DFT results

1. rhombohedral BaTiO3, +2.4% biaxial strain in the (0001) plane, other dimensions held: vdW-DF-cx electron effective mass 1.74 electron masses; vs expt.: unstrained BaTiO3 (P4mm): electron mass 6.5 m_e
2. Pd7Ga3 (C2/m), -3% biaxial strain in the (001) plane, other dimensions held: r2SCAN energy relative to the unstrained cell 35.71 meV/atom, mean in-plane stress, positive in tension -14.22 GPa
3. N6 Nb5 Zr1 (P-3m1, No. 164): LAK calculated band gap 0.00 eV
4. GdRh3B (Pm-3m): PBE+U magnetic moment 1.38 μB per atom; vs expt.: saturation moment per atom 1.374 μB (cubic perovskite, ceramic, 2 K, isothermal magnetisation)
5. NiAs-type NiBi (P63/mmc), -2% uniaxial strain along [0001]: LDA lowest optical phonon at the zone centre (negative if imaginary) 97.95 cm⁻¹
6. K1 Na1 S1 (Pnma, No. 62): PBEsol static dielectric constant 8.4
7. ordered CdTe0.5Se0.5 (P-4m2, No. 115), -4.5% biaxial strain in the (001) plane: PBEsol+D3(BJ) calculated smallest direct gap 0.462 eV
8. Hg1 Pb1 Se1 Te1 (R3m, No. 160): PBE+D3(BJ) formation energy -0.09 eV per atom
9. ordered PdNiGe0.5Si1.5 (Pm, No. 6): PBE formation energy -0.45 eV per atom
10. Al3PAsSb (P3m1): MS2 (remark: doubtful: it includes the strain energy of another functional's geometry) formation energy -0.47 eV per atom
11. Cu2 Ga1 O4 Sc1 (P-3m1, No. 164): PBEsol (remark: doubtful) hole mass (harmonic mean over directions) 1.166 m_e
12. ZnMnO3 (I4/mcm): HSE06 (remark: doubtful: the step to a band edge, which was taken from another method's bands, may not hold here) calculated band gap 1.89 eV